TlV2O4(IO3)3 (Ima2): theory against experiment

Volume. Calculations give 15.21 Å³/atom with r2SCAN and 14.63 Å³/atom with r2SCAN+rVV10. In the lab it is 15.23 Å³/atom (293 K, diffraction).